DFT results

ordered In0.25Al0.75P (space group Pm, No. 6), at p = 1 GPa by PBEsol+D3(BJ) -> calculated direct band gap 1.640 eV
Ni5PtCoFe (space group P4/mmm, No. 123), +1.2% uniaxial deformation along [110] by DFT (PBE) -> V/N 11.7 Å³ per atom
MoCrB2 (space group I41md) by DFT (PBE) -> V/N 9.4 Å³ per atom
Sn3Si2GeS12 (space group P2, No. 3), at p = 2.5 GPa by DFT (PBEsol) -> effective mass of electrons 0.80 m0
ordered CdTe0.5Se0.5 (space group Cm, No. 8), -1.5% uniaxial deformation along [010] by r2SCAN+D3(BJ) -> direction-averaged hole mass mh (harmonic mean) 0.243 m0
ordered Al0.5In0.5P0.5Sb0.5 (space group Pmm2, No. 25) by MACE-MPA-0 (machine-learned potential) -> wavenumber of the lowest-lying optical phonon at the Brillouin zone centre (negative if imaginary) 66.24 cm⁻¹
ScLiAg2Cl6 (space group Fm-3m, No. 225), at p = 6 GPa by AM05 -> direction-averaged hole mass mh (harmonic mean) 1.169 m0
SnGe3Si2N8 (space group Pm) by MACE-MPA-0 (machine-learned potential) -> compression modulus 169 GPa
GeSn2N4 (space group I-42d), at 4 GPa by DFT (PBE) -> V/N 12.8 Å³ per atom
double perovskite Cs2InBiBr6 (space group Fm-3m) by hybrid DFT (HSE06) -> calculated direct band gap 0.726 eV
RhHfGe (space group P-62m, No. 189), at p = 8 GPa by DFT (PBEsol) -> electronic density of states near the Fermi level (within about 0.2 eV) 0.627 states/eV per atom
AlInSe3 (space group Cm, No. 8) by PBE+D3(BJ) -> E_form -0.62 eV/atom
RuIrCo (space group P3m1) by DFT (PBE) -> electronic density of states near the Fermi level (within about 0.4 eV) 1.197 states/eV per atom, largest local spin magnetic moment μ_spin 1.367 μ_B
InZr3N4 (space group Pm-3m, No. 221) by DFT (PBEsol) -> V/N 12.1 Å³ per atom
Ga4As3N (space group P-43m) by SCAN (remark: doubtful) -> electronic density of states near the Fermi level (within about 0.2 eV) 0.059 states/eV per atom
SrAg2Si2 (space group I4/mmm), at 3 GPa by DFT (PBE) -> V/N 19.8 Å³ per atom [experiment: SrAg2Si2 (I4/mmm) at ambient pressure: volume 20.11 Å³/atom (diffraction)]